Simulation summary

Calculations on Ta₃Nb₄W (P4/mmm) with r2SCAN yield a volume of 17.7 Å³ per atom. With r²SCAN+rVV10, we obtain for CsTl4Cl5 (Immm) a band centre from the valence band top (filled shells, Cl 3p) of -1.98 eV. Calculations on MgNi2P (Cmcm) with r2SCAN yield a quadrupole coupling size (Ni) of 6.74 MHz, a highest NQR line (Ni) of 3.48 MHz, a field gradient Vzz (P) of 2.33 ×10²¹ V/m² and a field gradient's asymmetry (P) of 0.90. With r²SCAN+SOC, we obtain for RbTl₂PaCl₈ (P2/m) a r2SCAN gap with the coupling of 1.24 eV. Calculations on KMgInCl₆ (P3̄1c) with r²SCAN+rVV10 yield a mean Bader basin volume (K) of 21.6 Å³, a mean Bader basin volume (Mg) of 5.5 Å³, a mean Bader basin volume (In) of 13.5 Å³ and a mean Bader basin volume (Cl) of 33.4 Å³. With r2SCAN, we obtain for La₃PdO (Pnma) an interband ε2 (0.5 eV) of 69, an interband ε2 (0.75 eV) of 50, an interband ε2 (1 eV) of 37, an interband ε2 (1.25 eV) of 27, an interband ε2 (1.5 eV) of 23 and an interband ε2 (2 eV) of 13. With r2SCAN, we obtain for NaSrMnH₆ (F4̄3m) a formation energy of -0.35 eV per atom. With r²SCAN+rVV10, we obtain for BaCuBi (P6̄m2) a volume of 30.3 Å³ per atom. Experiment gives BaCuBi (P63/mmc) a volume of 30.43 Å³/atom (diffraction).